Simulation summary

HSE06+BSE predicts that the potassium aluminum oxide KAlO₂ (P6₃/mmc) has a BSE refractive index at 589 nm of 1.824. When KAlO2 (cubic, Fd-3m) is measured, the refractive index is 1.603 (single crystal, at 589 nm).

LDA gives AuCu3-type YPd₃ a formation energy per atom of -0.89 eV/atom. In experiments on YPd3 (Pm-3m), the formation enthalpy is -316 kJ/mol (direct synthesis calorimetry).

SCAN+rVV10 gives the magnesium zinc oxide Mg₄ZnO₅ (I4/mmm) ((001) biaxial strain, ε = +2.4%) a calculated direct gap Eg,dir of 4.220 eV.

SevenNet-0 (machine-learned potential) gives Sc₂O₂Te (P3̄m1) a lowest optical phonon frequency at Γ (imaginary shown as negative) of 102.3 cm⁻¹.

GGA-PBEsol predicts that B₃P₂N (P3m1) (remark: doubtful: the gap is so narrow that the bands may be inverted) has an orientationally averaged effective hole mass (harmonic average) of 0.381 m_e.

PET-MAD-S 1.6 (machine-learned potential) predicts that the Y-Li-Cu compound Y₃LiCu₂ (P4/mmm) has an incompressibility of 48 GPa.

PBEsol+DMFT predicts that the Ta-Ni-Al compound TaNi₂Al (P4/mmm) has a maximum dynamically screened moment of a d shell in the paramagnetic state of 0.061 μ_B, a max. instantaneous d moment of 1.003 μ_B and a ratio of the quasiparticle effective mass to the band mass of 1.173.

PET-MAD-S 1.6 (machine-learned potential) predicts that the radium hafnium oxide RaHfO₃ (Pm3̄m) has an incompressibility of 147 GPa.

HSE12 gives ZnMoPt6 (P4/mmm) (on the lattice of MgMoPt6) a calculated bandgap of 0.00 eV.

HSE gives the scandium gallium aluminum nitride ScGa₂Al₂N₅ (R3m) ((0001) biaxial strain, ε = +1%) a V/N of 11.7 Å³ per atom.

r2SCAN+rVV10 predicts that the nickel tin fluoride NiSnF₆ (R3̄) (at 2.5 GPa) has a V/N of 11.7 Å³ per atom. In the lab, NiSnF6 (R-3) at ambient pressure shows a volume of 13.18 Å³/atom (diffraction).

LDA gives AlPS₄ (I4̄) a V/N of 20.9 Å³ per atom. Experimentally, AlPS4 (P222) has a volume of 23.99 Å³/atom (diffraction).

GGA-PBEsol gives fluorite CdF₂ (remark: without LO-TO splitting) a top zone-centre optical mode of 301 cm⁻¹. Measurements on it find a highest zone-centre phonon of 315 cm⁻¹ (300 K, Raman scattering).

HSE gives the mercury phosphide HgP₂ (P3̄m1) (remark: doubtful: it includes the strain energy of another functional's geometry) a formation energy per atom of 0.03 eV/atom.

mTASK gives In₂S₂Se (Imm2) a CBM effective mass of 0.30 m_e.

MN12-SX gives Cd₅STe₄ (R3m) (under uniaxial strain of +1.6% in the [11̄00] direction) a calculated bandgap of 1.01 eV.